Q: What does HISS give for LaAl$_2$Si$_2$ (space group #164) (+3% biaxial strain in the (0001) plane, other dimensions held)?
A: The density of states within about 0.2 eV of the Fermi level is 0.310 states/eV per atom, the energy relative to the unstrained cell is 20.94 meV/atom and the mean in-plane stress, positive in tension is 4.766 GPa.

Task: estimate the DFT (r2SCAN) result for L12 ZnPt$_3$ (space group #221) (remark: doubtful).
Answer: density of states within about 0.2 eV of the Fermi level 0.910 states/eV per atom and mean Fermi velocity 4.115 10⁵ m/s

Q: What does vdW-DF3-opt1 give for Ti$_3$AuZn$_2$ (space group #99)?
A: The density of states within about 0.2 eV of the Fermi level is 0.660 states/eV per atom.

Task: estimate the hybrid DFT (HSE06) result for L10 NiFe (space group #123) (-1.5% uniaxial strain along [100]).
Answer: density of states within about 0.2 eV of the Fermi level 0.272 states/eV per atom, spin polarisation near the Fermi level -23.38 %, largest spin moment on one atom 3.413 μB, energy relative to the unstrained cell 2.388 meV/atom and uniaxial stress, positive in tension -4.381 GPa
In experiments on unstrained NiFe (alloy, Fm-3m), the ordered moment is 2.6 μB (for Fe, neutron diffuse scattering).

Q: What does DFT (r2SCAN) give for Zn$_4$Pt$_2$InAl (space group #187)?
A: The density of states within about 0.2 eV of the Fermi level is 0.230 states/eV per atom.

Task: estimate the HISS result for TiHfCN (space group #119).
Answer: density of states within about 0.2 eV of the Fermi level 0.208 states/eV per atom

Q: What does r2SCAN+rVV10 give for HfZrCoNi (space group Amm2) (+2% biaxial strain in the (001) plane, other dimensions held)?
A: The density of states within about 0.2 eV of the Fermi level is 0.818 states/eV per atom, the mean Fermi velocity is 2.951 10⁵ m/s, the energy relative to the unstrained cell is 12.59 meV/atom and the mean in-plane stress, positive in tension is 6.031 GPa.

Task: estimate the DFT (PBEsol) result for Sn$_2$SiC (space group #156) (-1% uniaxial strain along [0001]).
Answer: density of states within about 0.2 eV of the Fermi level 0.193 states/eV per atom, energy relative to the unstrained cell 1.080 meV/atom and uniaxial stress, positive in tension -1.669 GPa